compound  space group  theory  B0 [GPa]  measured
thorianite (ThO2)  -  rVV10  186  bulk modulus 193 GPa (fluorite, single crystal, from stiffness constants)
filled skutterudite CeRu4Sb12  -  r2SCAN+D3  108  bulk modulus 96.6 GPa (filled skutterudite, single crystal, 4.2 K, ultrasonic phase comparison)
AlB2-type TiB2  P6/mmm  r2SCANh  269  bulk modulus 260 GPa (powder, high-pressure X-ray diffraction)
Zr2InC MAX phase  P63/mmc  BEEF-vdW  117  bulk modulus 127 GPa (211 MAX phase, hexagonal, powder, high-pressure XRD in DAC)
CuH  P63mc  r2SCAN+D4  120  bulk modulus 72.5 GPa (298 K, DAC XRD compression)
Lu2O3  Ia-3  B3LYP  153  bulk modulus 139 GPa (293 K)
RbCaF3  Pm-3m  AM05  48  bulk modulus 50.33 GPa (perovskite, 298 K, adiabatic, ultrasonic pulse)
LaPO4  P21/c  BLYP  96  bulk modulus 99 GPa (monazite)
PrFe4P12  Im-3  AM05  177  -
YB6  Pm-3m  BEEF-vdW  172  bulk modulus 165.9 GPa (cubic CaB6-type, 300 K, synchrotron X-ray diffraction in diamond anvil cell)
scheelite-type CaWO4  -  r2SCAN+D3  88  bulk modulus 78 GPa
mullite-type Bi2Ga4O9  -  DFT-LDA  104  bulk modulus 102 GPa (synchrotron powder XRD in diamond anvil cell)